Calculated properties

Compound & Space group & System & Method & Remark & Result & measured \\
\hline
CsK2ScV2O8 & P-3m1 & -3% [11-20] uniaxial strain & GGA-PBE & - & lattice constant a 5.863 Å; lattice constant c 7.921 Å; density 3.492 g/cm³; mean distance to the nearest neighbour 1.999 Å; shortest distance from Cs to its first shell of neighbours 3.203 Å; longest distance from Cs to its first shell of neighbours 3.471 Å & - \\
GeSi3 & P3m1 & biaxially strained by +2% in the (10-10) plane, cell otherwise fixed & GFN1-xTB (tight binding) & - & lowest optical phonon at the zone centre (negative if imaginary) 82.57 cm⁻¹ & - \\
SnSi & F-43m & -3% biaxial strain in the (111) plane & GGA-PBEsol & - & calculated smallest direct gap 0.650 eV & - \\
cubic Cu3N & - & - & AM05 & without LO-TO splitting & highest zone-center phonon frequency 676 cm-1 & Cu3N (cubic anti-ReO3, Pm-3m): highest zone-centre phonon 629.1 cm⁻¹ (film, FTIR reflectivity and transmissivity) \\
Mg4SSeTe2 & Pm & 1.5 GPa & GGA-PBE & - & calculated band gap 1.92 eV & - \\
W3MoSe4Te4 & P3m1 & - & rev-vdW-DF2 & - & calculated band gap 0.63 eV & - \\
KNaBiNbO6 & Pmmm & - & SevenNet-l3i5 (machine-learned potential) & without LO-TO splitting & highest zone-center phonon frequency 751 cm-1 & - \\
PdAs6H12O4 & C2/m & - & GGA-PBEsol & - & hole mass (harmonic mean over directions) 1.634 m_e & - \\
Ge2N2O & Cmc21 & under biaxial strain of -3% in the (010) plane & revPBE+D3(BJ) & doubtful & hole mass (harmonic mean over directions) 1.581 m_e & - \\
Co3Pd & Imm2 & ISPIN = 1 & GGA-PBE & - & lattice constant a 2.577 Å; lattice constant b 8.257 Å; lattice constant c 4.390 Å; density 10.07 g/cm³; mean distance to the nearest neighbour 2.485 Å & - \\
CsCl-type CsAu & Pm-3m & at 6 GPa & GGA-PBE & - & calculated smallest direct gap 0.859 eV & - \\
SnSi5Ge6 & Cm & +2.4% uniaxial strain along [100] & GFN1-xTB (tight binding) & - & energy relative to the unstrained cell 4.568 meV/atom; uniaxial stress, positive in tension 2.532 GPa & - \\
Ta2CP & P63/mmc & - & GGA-PBEsol & - & formation energy -0.85 eV/atom & - \\
In2AlAs3 & P3m1 & - & GGA-PBEsol & - & volume 26.4 Å³/atom & - \\
NbZrN2 & P-6m2 & - & GGA-PBEsol & - & volume 11.1 Å³/atom & - \\
MgMn4S6 & R-3 & - & GGA-PBEsol & - & lattice constant a 5.882 Å; lattice constant c 16.91 Å; density 4.290 g/cm³; mean distance to the nearest neighbour 2.365 Å; shortest distance from S to its first shell of neighbours 2.349 Å; longest distance from S to its first shell of neighbours 2.487 Å & - \\
GaSbSe3 & - & sheet & MS2 & - & formation energy -0.33 eV/atom & - \\
Ag2Cu3NiSn2 & Pm & - & AM05 & doubtful: it includes the strain energy of another functional's geometry & formation energy 0.05 eV/atom & - \\
GaBNAs & Pmm2 & - & LDA & - & density of states within about 0.2 eV of the Fermi level 0.374 states/eV per atom; mean Fermi velocity 5.595 10⁵ m/s & - \\
YScAl2O6 & I-42m & - & MACE-MPA-0+D3(BJ) (machine-learned potential) & - & formation energy -3.43 eV/atom & - \\
GaAl2B2As5 & Imm2 & -2% [100] uniaxial strain & mBJ & - & mean electron effective mass 0.39 m_e & - \\
SnSi3O8 & C2/m & under biaxial strain of -2% in the (010) plane & PBEsol+D3(BJ) & - & calculated smallest direct gap 3.572 eV & - \\
TiSiC2 & P3m1 & +2% biaxial strain in the (0001) plane, other dimensions held & GGA-PBEsol & - & mean distance to the nearest neighbour 1.956 Å; shortest distance from C to its first shell of neighbours 1.905 Å; longest distance from C to its first shell of neighbours 2.088 Å & - \\
Mg5Zn3S4Se4 & Cm & - & r²SCAN & - & formation energy -1.29 eV/atom & - \\
Zn3SeTe2 & Imm2 & - & r²SCAN & - & calculated band gap 1.45 eV & - \\
Cu2InAlO4 & P-3m1 & lattice fixed to that of Cu2GaAlO4 & GGA-PBE & - & calculated band gap 0.82 eV & - \\
Ag2TaNbO6 & R-3 & - & GGA-PBEsol & - & calculated smallest direct gap 1.513 eV & - \\
Cu2SeTe & - & isolated sheet & HSE06 & - & calculated band gap 0.00 eV & - \\
GaTe & - & sheet, +2.4% biaxial strain in its plane & GGA-PBE & - & energy relative to the unstrained cell 8.722 meV/atom; mean in-plane stress, positive in tension 1.477 N/m & - \\
PtSSe & - & isolated sheet & r²SCAN & - & ionization energy 6.17 eV & - \\
NaScTi2O6 & I-42m & - & GGA-PBE & - & mean electron effective mass 1.30 m_e & - \\
MnRhPdSn & F-43m & at 15 GPa & GGA-PBEsol & - & lattice constant a 6.115 Å; density 11.13 g/cm³; mean distance to the nearest neighbour 2.648 Å; mean distance from the Pd site to its 8 nearest neighbours 2.648 Å & - \\